gallium antimonide-I was studied in DFT (PBE), where its mean atomic volume equals 30.0 Å³ per atom.

A neutral Si vacancy (site 1 of 3) in GeSi7 [I-42m] (32-atom cell, Ge-rich) was studied in DFT (PBE), where its formation enthalpy equals 3.44 eV.

Hydrogen at the oxygen position (site 3 of 4) in Al₂Ge₂KO₈Rb [P3] (12.5% H doping) was studied in DFT (PBE), where its unit-cell parameter a equals 5.397 Å, its length of lattice vector c equals 9.578 Å, its mean dopant-site bond length (CN = 2) equals 1.973 Å and its ΔV/V (per-atom volumes) equals 6.357 %.

Mg₂Si₂Zn [P2/c] was studied in r2SCAN meta-GGA, where its enthalpy of formation equals 0.10 eV atom⁻¹.

diamond cubic Si [Fd-3m] was studied in PET-OMAD-S (machine-learned potential), where its VRH shear modulus G equals 50.67 GPa, its Young's modulus E in the Hill approximation equals 127.5 GPa, its c11 equals 137.3 GPa, its c12 equals 63.06 GPa, its c44 equals 62.40 GPa and its Poisson's ratio from the Hill-averaged bulk and shear moduli equals 0.258. In the lab, it shows a shear modulus of 64.1 GPa, a Young's modulus of 169 GPa (diamond, 298 K, in the (111) plane), a C11 of 165.8 GPa (cubic, 298 K), a C12 of 63.9 GPa (diamond, single crystal, pure), a C44 of 79.6 GPa (single crystal, 298 K, adiabatic) and a Poisson's ratio of 0.28 (298 K).

Within PET-OMat-S (machine-learned potential), AsIn₄Sb₃ [P4̄3m] is found to have a VRH shear modulus G of 18.73 GPa, a Young's modulus E in the Hill approximation of 48.09 GPa, a mixing enthalpy with respect to F4̄3m InSb and F4̄3m InAs of 10.79 meV/atom, a Poisson's ratio from the Hill-averaged bulk and shear moduli of 0.283, a Vickers hardness (empirical model) of 2.829 GPa and a polycrystalline P-wave velocity of 3.397 km/s.

Within HSE06 hybrid DFT, the (11-20) surface of Hg2Mg3S4Se [R3m] (6.2 Å film) is found to have a calculated bandgap energy of 2.62 eV.

a hafnium titanate(010) slab [Pc] (15.0 Å thick) was studied in DFT (PBEsol), where its ionization potential (IP) equals 7.45 eV.

a rocksalt lead(II) selenide(110) slab [Fm3̄m] (11.0 Å thick) was studied in AM05 (remark: doubtful: it includes the strain energy of another functional's geometry), where its specific surface energy equals 0.43 J m⁻².

Within PBE0@PBE, a wurtzite aluminum antimonide(101̄0) slab (15.0 Å thick) is found to have a calculated bandgap energy of 2.19 eV. In experiments on bulk AlSb (phase not stated), the band gap is 1.6 eV (indirect, conduction minimum at X).

Within DFT (PBEsol), LaHg2 [P6/mmm] is found to have a mean atomic volume of 25.3 Å³ per atom. When it is measured, the volume is 25.83 Å³/atom (diffraction).

Within r2SCAN+SOC, NaTh [Cmmm] is found to have an average DOS within approximately ±0.4 eV of the Fermi level of 0.991 states/eV per atom.

Within rev-vdW-DF2, a neutral selenium interstitial in Ir₃Se₄Te₄ [P1̄] (periodic cell with 33 atoms) is found to have an average DOS within approximately ±0.4 eV of the Fermi level of 0.447 states/eV per atom.

Ca₃CdF₈ [Pm3̄m] was studied in DFT (PBE), where its total (electronic + ionic) dielectric constant equals 9.1.

Within HSE06@PBE, a two-dimensional crystal of zirconium(IV) sulfide [P6₃mc] (3 layers thick) is found to have a calculated bandgap energy of 1.97 eV. In the lab, bulk ZrS2 (1T, P-3m1) shows a band gap of 1.7 eV.

A two-dimensional crystal of arsenic tritelluride [C2/m] (2 layers thick) was studied in PBE0@PBE, where its ionization potential (IP) equals 5.25 eV.